| crystal | symmetry | case | theory | result | observed |
|---|---|---|---|---|---|
| orthorhombic Mg2LaMnAl2 | No. 63 | - | PBE | lattice parameter a 4.402 Å; length of lattice vector b 16.95 Å; c-axis lattice parameter 7.087 Å | - |
| L12 Fe3Ga | Pm-3m | no spin | PBEsol | lattice parameter a 3.532 Å; density ρ 8.943 g/cm3; mean nearest-neighbour distance 2.497 Å | Fe3Ga (Pm-3m): a = 3.679 Å (diffraction) |
| tetragonal Ba2SbNbO6 | No. 123 | - | PBE | lattice parameter a 4.248 Å; c-axis lattice parameter 8.580 Å; density ρ 6.277 g/cm3; mean nearest-neighbour distance 2.249 Å | - |
| SnSeN2S | I-4m2 | - | PBEsol | lattice parameter a 3.556 Å; c-axis lattice parameter 12.19 Å; density ρ 5.554 g/cm3; mean nearest-neighbour distance 2.106 Å; shortest S nearest-neighbour distance 2.515 Å; maximum first-shell bond length around sulfur 2.515 Å | - |
| hexagonal CsLaZr2Se6 | No. 187 | - | PBEsol | lattice parameter a 7.002 Å; c-axis lattice parameter 6.205 Å; density ρ 5.848 g/cm3; mean nearest-neighbour distance 2.828 Å | - |
| orthorhombic Pt2InP | No. 31 | uniaxial strain ε = +2% along [001] | PBEsol | lattice parameter a 3.437 Å; length of lattice vector b 6.458 Å; c-axis lattice parameter 6.082 Å; density ρ 13.19 g/cm3; mean nearest-neighbour distance 2.470 Å; shortest P nearest-neighbour distance 2.372 Å | - |
| hexagonal BaTiO3 | - | -1% (0001) biaxial strain | PBE | lattice parameter a 5.717 Å; c-axis lattice parameter 14.15 Å; density ρ 5.803 g/cm3; mean nearest-neighbour distance 2.150 Å; shortest O nearest-neighbour distance 1.963 Å; maximum first-shell bond length around oxygen 2.008 Å | unstrained BaTiO3 (6-layer polytype, P63/mmc): a = 5.724, c = 13.965 Å; unstrained BaTiO3 (hexagonal, P63/mmc): density 5.806 g/cm³ |
| orthorhombic InGaPSb | No. 25 | -1.2% (100) biaxial strain | PBEsol | lattice parameter a 4.220 Å; length of lattice vector b 4.202 Å; c-axis lattice parameter 5.958 Å; density ρ 5.300 g/cm3; mean nearest-neighbour distance 2.507 Å; shortest Sb nearest-neighbour distance 2.598 Å | - |
| trigonal Pb5Ge11 | No. 156 | - | r²SCAN | lattice parameter a 4.283 Å; c-axis lattice parameter 28.47 Å; density ρ 6.737 g/cm3; mean nearest-neighbour distance 2.585 Å; shortest Pb nearest-neighbour distance 2.676 Å; maximum first-shell bond length around lead 2.750 Å | - |
| trigonal Ge2VSbTe5 | No. 156 | uniaxial strain ε = -0.5% along [11-20] | rev-vdW-DF2 | lattice parameter a 4.159 Å; c-axis lattice parameter 16.70 Å; density ρ 6.367 g/cm3; mean nearest-neighbour distance 2.872 Å; shortest Ge nearest-neighbour distance 2.881 Å; maximum first-shell bond length around germanium 3.090 Å | - |
| Sn2PtS4Se2 | P-3m1 | - | rev-vdW-DF2 | lattice parameter a 3.704 Å; c-axis lattice parameter 16.86 Å; density ρ 5.959 g/cm3; mean nearest-neighbour distance 2.568 Å | - |
| Ti2GeSi3 | C222 | - | r²SCAN | lattice parameter a 4.840 Å; length of lattice vector b 8.589 Å; c-axis lattice parameter 8.340 Å; density ρ 4.840 g/cm3; mean nearest-neighbour distance 2.553 Å; shortest Ti nearest-neighbour distance 2.560 Å | - |
| 4H-SnS2 | - | - | PBE+D3(BJ) | lattice parameter a 3.668 Å; c-axis lattice parameter 11.66 Å; density ρ 4.470 g/cm3; mean nearest-neighbour distance 2.583 Å; shortest S nearest-neighbour distance 2.582 Å; maximum first-shell bond length around sulfur 2.584 Å | a = 3.649 Å (C27 polytype); SnS2 (P-3m1): density 4.49 g/cm³ |
| hexagonal BaAgAs | No. 194 | uniaxial strain ε = -0.75% along [0001] | PBE | lattice parameter a 4.666 Å; c-axis lattice parameter 9.026 Å; density ρ 6.246 g/cm3; mean nearest-neighbour distance 2.967 Å; shortest As nearest-neighbour distance 2.694 Å; maximum first-shell bond length around arsenic 2.694 Å | unstrained BaAgAs (P63/mmc): a = 4.607, c = 8.915 Å (powder XRD) |
| tetragonal VTaO4 | No. 109 | +1% (001) biaxial strain | PBEsol | lattice parameter a 6.693 Å; c-axis lattice parameter 5.893 Å; density ρ 7.445 g/cm3; mean nearest-neighbour distance 1.978 Å; shortest V nearest-neighbour distance 1.978 Å; maximum first-shell bond length around vanadium 2.011 Å | - |
| Al7InN4P4 | Cm | +2% biaxial strain in the (010) plane | PBE | lattice parameter a 11.80 Å; length of lattice vector b 6.944 Å; c-axis lattice parameter 8.530 Å; density ρ 3.124 g/cm3; mean nearest-neighbour distance 2.073 Å; shortest P nearest-neighbour distance 2.336 Å | - |